DFT results

When GaAl2N3 [P3m1] is calculated with GW (G0W0 from LDA), the calculated direct band gap is 4.225 eV. Measurements on GaAl2N3 (alloy, P63mc) find a band gap of 4.87 eV (film, optical transmittance and reflectance).
When Ta2WMoP4 [Pmm2] is calculated with r²SCAN, the electronic DOS in a window of about ±0.2 eV centered on the Fermi energy is 0.430 states/eV per atom.
We ran PBE+D3(BJ) on P [Cmce] (pressurized to 2 GPa) (remark: doubtful) and found that its unit cell dimension c is 3.969 Å. Experiment gives P (orthorhombic black phosphorus (A17), Cmce) a = 3.313, b = 10.473, c = 4.374 Å (neutron powder diffraction, on the paper's own axes).
We ran HSE on MoReTe4 [P-6m2] (at 3 GPa) and found that its net magnetization is 0.17 Bohr magnetons per atom.